DFT results

crystal & symmetry & case & method & remark & result & measured \\
\hline
trigonal MoS$_6$Se$_2$W$_3$ & P3m1 & +3% uniaxial strain parallel to [11$\bar{2}$0] & DFT (LDA) & - & hole mass (harmonic mean over directions) 0.662 m_e & - \\
orthorhombic Al$_2$As$_3$GaInP & Amm2 & - & MACE-MPA-0 (machine-learned potential) & - & volume 24.2 Å³/atom & - \\
orthorhombic ClH$_2$LiO & Cmcm & +1.5% (100) biaxial strain & WC & without LO-TO splitting & top optical phonon 3242 cm-1 & - \\
α-B$_6$O & - & - & BLYP & - & mean electron mass 0.36 m_e & - \\
rhombohedral AsI$_3$ & R$\bar{3}$ & under an applied pressure of 2 GPa & DFT (LDA) & - & hole mass (harmonic mean over directions) 0.646 m_e & - \\
CdZnSe2 & P3m1 & - & Stillinger-Weber (force field) & - & shear modulus (Hill average) 30.10 GPa; Young's modulus (Hill average) 77.40 GPa; elastic constant C11 112.2 GPa; elastic constant C12 43.22 GPa; elastic constant C13 34.55 GPa; elastic constant C33 95.84 GPa & - \\
potarite (HgPd) & P4/mmm & - & WC & - & volume 17.2 Å³/atom & volume 16.95 Å³/atom (diffraction) \\
cubic O$_4$SiSn & F$\bar{4}$3m & - & PW91 & doubtful & hole mass (harmonic mean over directions) 2.173 m_e & - \\
monoclinic CGe$_8$Si$_7$ & Cm & -0.8% uniaxial strain parallel to [001] & DFT (LDA) & - & volume 19.4 Å³/atom & - \\
rhombohedral Si$_2$TaV & R$\bar{3}$m & - & DFT-PBEsol & - & density 7.812 g/cm³; mean distance to the nearest neighbour 2.452 Å; lattice constant a 3.553 Å; lattice constant c 16.80 Å; mean distance from the V site to its 6 nearest neighbours 2.419 Å & - \\
orthorhombic FeMnPdPt & Cmmm & -1% (001) biaxial strain & SevenNet-0 (machine-learned potential) & doubtful: it relaxed to a cell whose proportions differ from the given one's by over 8% & volume 12.8 Å³/atom & - \\
tetragonal HfN$_2$Zr & P4/mmm & - & DFT (LDA) & - & volume 11.4 Å³/atom & - \\
tetragonal C$_5$HfSi$_4$ & I$\bar{4}$ & - & DFT-PBEsol & - & volume 11.3 Å³/atom & - \\
trigonal GaInNSb & P3m1 & - & DFT-PBE & - & density of states within about 0.2 eV of the Fermi level 0.209 states/eV per atom & - \\
zinc-blende GaAs & F-43m & -1.6% biaxial strain in the (001) plane & GW (G0W0 from PBE) & - & theoretical smallest direct gap 0.699 eV & unstrained GaAs (F-43m): band gap 1.42 eV (300 K, bulk) \\
tetragonal Ca$_6$CdSr & P4/mmm & +1.6% (001) biaxial strain & DFT-PBEsol & - & lattice constant a 5.705 Å; lattice constant c 9.296 Å; density 2.417 g/cm³; mean distance to the nearest neighbour 3.579 Å; shortest distance from Cd to its first shell of neighbours 3.468 Å; longest distance from Cd to its first shell of neighbours 3.468 Å & - \\
cubic Mg$_3$S$_4$Zn & Pm$\bar{3}$m & - & HSE06@PBE & - & theoretical band gap 1.03 eV & - \\
tetragonal BGaIn$_6$N$_8$ & P$\bar{4}$2m & - & DFT (LDA) & - & theoretical band gap 0.15 eV & - \\
monoclinic NiPS$_3$ & C2/m & +1% (001) biaxial strain & hybrid DFT (HSE06) & - & net moment 0.00 μB/atom & - \\
monoclinic GeN$_8$Si$_4$Sn & Pm & -3% (001) biaxial strain & PET-OMat-S (machine-learned potential) & - & volume 11.4 Å³/atom & - \\
InGaAlP3 & P3m1 & - & RPBE & - & volume 23.2 Å³/atom & - \\
monoclinic B$_4$CoFe$_3$ & Pm & - & DFT-PBE & - & lattice constant a 3.971 Å; lattice constant b 2.970 Å; lattice constant c 5.368 Å; density 7.074 g/cm³; mean distance to the nearest neighbour 1.960 Å; β of the conventional cell 90.39 ° & - \\
Li2TaNbO6 & R3 & at 7.5 GPa & PET-OMat-S (machine-learned potential) & - & volume 10.7 Å³/atom & - \\
tetragonal Ag$_2$BrH & P4/nmm & - & DFT-PBE & - & lowest optical phonon at the zone centre (negative if imaginary) -408.5 cm⁻¹ & - \\
rhombohedral OPb$_2$Te & R$\bar{3}$m & - & DFT (LDA) & doubtful & density of states within about 0.2 eV of the Fermi level 0.033 states/eV per atom & - \\
rhombohedral Au$_5$Sn & R32 & - & rSCAN & - & density of states within about 0.2 eV of the Fermi level 0.265 states/eV per atom & - \\
β-cristobalite O$_2$Si & Fd$\bar{3}$m & under an applied pressure of 1.5 GPa & hybrid DFT (HSE06) & - & theoretical smallest direct gap 7.085 eV & O2Si (P42/mnm) at ambient pressure: optical gap 8.75 eV (single crystal, 290 K, optical absorption threshold) \\
orthorhombic O$_4$TeTi & Cmmm & - & r2SCANh & - & theoretical band gap 1.53 eV & - \\
Cs2SnI6 & Fm-3m & - & DFT-PBE & doubtful: the gap is so narrow that the bands may be inverted & mean electron mass 0.26 m_e & - \\
rhombohedral Co$_3$Li$_2$O$_8$Sb & R$\bar{3}$m & - & PBE+U & - & largest spin moment on one atom 0.000 μB & - \\
In2AlP3 & P3m1 & +2% biaxial strain in the (11-20) plane, other dimensions held & PET-OMat-S (machine-learned potential) & - & energy relative to the unstrained cell 9.243 meV/atom; mean in-plane stress, positive in tension 2.904 GPa & - \\
tetragonal Ge$_2$LaPd$_2$ & I4/mmm & under an applied pressure of 2 GPa & DFT-PBE & - & lowest optical phonon at the zone centre (negative if imaginary) 50.63 cm⁻¹ & - \\